B2 CoTi by DFT-r2SCAN -> density of states within about 0.2 eV of the Fermi level 0.618 states/eV per atom, mean Fermi velocity 4.099 10⁵ m/s, spin polarisation near the Fermi level 66.11 %, shear modulus (Hill average) 88.25 GPa, Young's modulus (Hill average) 223.7 GPa, elastic constant C11 276.0 GPa [observed: shear modulus = 54 GPa, Young's modulus = 143 GPa, C11 = 203 GPa (rectangular parallelepiped resonance)]